hybrid DFT (HSE06) gives SnInAg (#12) (uniaxial strain ∥ [001]: -1%) (remark: doubtful: it relaxed to a cell whose proportions differ from the given one's by over 8%) a volume of 24.9 Å³ per atom. PET-MAD-S 1.6 (machine-learned potential) predicts that Hf3Zr2TiAu6 (Cmm2) has a volume of 19.2 Å³ per atom. DFT-PBEsol gives Ba4Pd (Pm-3m) a volume of 49.4 Å³ per atom. SevenNet-0 (machine-learned potential) gives Ga<sub>4</sub>Nb<sub>3</sub> (#71) a volume of 16.7 Å³ per atom. DFT-PBEsol predicts that Ga<sub>2</sub>Cu<sub>3</sub>Pt<sub>2</sub> (#160) (uniaxial strain ∥ [0001]: +3%) has a volume of 13.8 Å³ per atom. SCAN gives Bi<sub>2</sub>Ni<sub>2</sub>LaMg (#164) a volume of 21.3 Å³ per atom. DFT-PBEsol predicts that HfAl<sub>2</sub>BaO<sub>6</sub> (#123) has a volume of 10.3 Å³ per atom. DFT-PBEsol predicts that ZnRh<sub>3</sub>Ca<sub>2</sub> (#166) has a volume of 17.3 Å³ per atom. PET-OMAD-S (machine-learned potential) predicts that CuMo8 (I4/mmm) (+1.5% uniaxial strain along [110]) has a volume of 15.1 Å³ per atom. HSE12s predicts that Al<sub>2</sub>Au<sub>3</sub>La (#191) has a volume of 20.1 Å³ per atom. PET-OMAD-S (machine-learned potential) predicts that RuGe (#12) (uniaxial strain ∥ [001]: +1%) has a volume of 14.9 Å³ per atom. DFT-PBEsol predicts that WV<sub>4</sub> (#166) (at p = 1.5 GPa) has a volume of 13.4 Å³ per atom. hybrid DFT (HSE06) predicts that Zn<sub>2</sub>HgMgTeSe<sub>3</sub> (#8) (-1.5% (001) biaxial strain) has a volume of 26.5 Å³ per atom. hybrid DFT (HSE06) gives AgCoCaSi<sub>2</sub> (#119) a volume of 17.8 Å³ per atom. SOGGA predicts that Ta2MnOs (P4/mmm) has a volume of 14.7 Å³ per atom. MACE-MPA-0 (machine-learned potential) predicts that Pd4Cu3Ge (I4/mmm) (-1.2% biaxial strain in the (001) plane) has a volume of 14.0 Å³ per atom. r2SCAN+rVV10 predicts that SnVZrS<sub>6</sub> (#156) has a volume of 21.2 Å³ per atom. rVV10 gives Pt<sub>2</sub>SnNbS<sub>8</sub> (#10) a volume of 20.8 Å³ per atom. DFT-PBEsol gives ScHf<sub>2</sub>N (#194) a volume of 17.2 Å³ per atom. BEEF-vdW predicts that MoKCs<sub>2</sub>BrCl<sub>5</sub> (#107) has a volume of 34.9 Å³ per atom. SevenNet-0+D3(BJ) (machine-learned potential) predicts that C<sub>5</sub>BCl<sub>2</sub>MnO<sub>5</sub> (#43) (at p = 3 GPa) has a volume of 14.0 Å³ per atom. Measurements on C5BCl2MnO5 (Fdd2) at ambient pressure find a volume of 17.30 Å³/atom (173 K, diffraction). rVV10 gives C<sub>6</sub>H<sub>6</sub>N<sub>2</sub>O<sub>2</sub>S (#2) a volume of 10.3 Å³ per atom. Experiment gives C6H6N2O2S (P-1) a volume of 10.93 Å³/atom (293 K, diffraction). PET-OMat-S (machine-learned potential) predicts that Al<sub>2</sub>InSb<sub>3</sub> (#44) has a volume of 32.2 Å³ per atom. DFT-PBEsol predicts that Bi<sub>2</sub>PS<sub>2</sub> (#12) has a volume of 23.9 Å³ per atom. MACE-MPA-0 (machine-learned potential) gives GaCu<sub>2</sub>Mn (#225) (starting from the Fm-3m structure) a volume of 13.4 Å³ per atom. GFN1-xTB (tight binding) predicts that CdPb<sub>3</sub>Se<sub>4</sub> (#38) (at p = 4 GPa) has a volume of 24.0 Å³ per atom. hybrid DFT (HSE06) predicts that strontium stannate (SrSnO<sub>3</sub>) (#74) (-1% (100) biaxial strain) has a volume of 13.1 Å³ per atom. In the lab, unstrained SrSnO3 (Pnma) shows a volume of 13.07 Å³/atom (diffraction). MACE-MPA-0 (machine-learned potential) gives Ir<sub>2</sub>Cu<sub>2</sub>Ag<sub>2</sub>Ni (#1) (P1 ordering, 46% unlike pairs) a volume of 14.2 Å³ per atom. PET-OMAD-S+D3(BJ) (machine-learned potential) predicts that C<sub>10</sub>H<sub>22</sub>MgN<sub>4</sub>O<sub>16</sub>P<sub>4</sub> (#2) (at p = 4 GPa) has a volume of 7.9 Å³ per atom. Experimentally, C10H22MgN4O16P4 (P-1) at ambient pressure has a volume of 9.42 Å³/atom (294 K, diffraction). r2SCAN+D3(BJ) gives C4H8N2S2 (C2/c) (at 6 GPa) a volume of 7.6 Å³ per atom. When C4H8N2S2 (C2/c) at ambient pressure is measured, the volume is 9.57 Å³/atom (273 K, diffraction). rev-vdW-DF2 gives Hg<sub>2</sub>Cd<sub>2</sub>STe<sub>3</sub> (#156) (-1% (0001) biaxial strain) a volume of 33.5 Å³ per atom. PET-OMat-S (machine-learned potential) predicts that MnLiAs (#129) (-0.5% (100) biaxial strain) has a volume of 15.6 Å³ per atom. Experiment gives unstrained MnLiAs (P4/nmm) a volume of 18.72 Å³/atom (diffraction).